PW91 gives tetragonal Al1 Fe1 Ni2 (P4/mmm) a D(E) averaged from about 0.2 eV below to about 0.2 eV above EF of 0.803 states/eV per atom, an average band velocity magnitude at EF of 3.144 10⁵ m/s, a degree of spin polarisation around EF of -51.02 % and a highest spin moment of any atom of 2.777 μB.
PBEsol gives monoclinic Hf1 O4 Zr1 (P2_1/m) (on the lattice of HfTiO4) a calculated band-gap energy of 4.8 eV.
When unstrained WSe2 (2H, P63/mmc) is measured, the smallest direct gap is 1.71 eV (77 K, A exciton transition energy, exciton binding not added). GFN1-xTB (tight binding) gives 2H-WSe2 (+2.4% biaxial strain in the (0001) plane, other dimensions held) a calculated minimum direct band gap of 1.648 eV.
rigid-ion Morse (force field) gives trigonal Ge1 O8 Si1 Zn4 (P3m1) a lowest zone-center optical phonon frequency (negative if imaginary) of 48.55 cm-1.
When unstrained ZnTe (F-43m) is measured, the volume is 28.08 Å³/atom (diffraction). PBEsol gives cubic ZnTe (-0.8% biaxial strain in the (001) plane) a volume of 28 Å^3/atom.
MACE-MPA-0 (machine-learned potential) predicts that tetragonal Ba2 O6 Ru1 Ta1 (P4/mmm) has a bulk modulus K of 156 GPa.
r2SCAN gives orthorhombic As1 In3 Sb2 (Imm2) a lowest zone-center optical phonon frequency (negative if imaginary) of 43.20 cm-1.
r2SCAN predicts that trigonal C1 Si5 (P3m1) has a D(E) averaged from about 0.2 eV below to about 0.2 eV above EF of 0.061 states/eV per atom.
HSE06@PBE gives rhombohedral N2 Sn1 Zn1 (R-3m) a calculated band-gap energy of 1.9 eV.
rev-vdW-DF2 gives rhombohedral In2 Se1 Te1 (R3m) (remark: doubtful) an arithmetic mean of the Voigt and Reuss shear moduli of 13.05 GPa, a Young's modulus (Voigt–Reuss–Hill average) of 33.24 GPa, a single-crystal elastic constant C11 of 55.18 GPa, a single-crystal elastic constant C12 of 16.82 GPa, a single-crystal elastic constant C13 of 12.73 GPa and a single-crystal elastic constant C33 of 33.16 GPa.
PBE gives orthorhombic Ba1 Ca1 O6 Ti2 (Pmm2) (+4.5% uniaxial strain along [010], other dimensions held) a strain energy Es of 17.33 meV/atom and an axial stress under uniaxial loading (tensile positive) of 9.283 GPa.
Experimentally, AuIn2 (Fm-3m) has a volume of 22.91 Å³/atom (diffraction). r2SCAN gives AuIn2 (P-3m1) a volume of 24 Å^3/atom.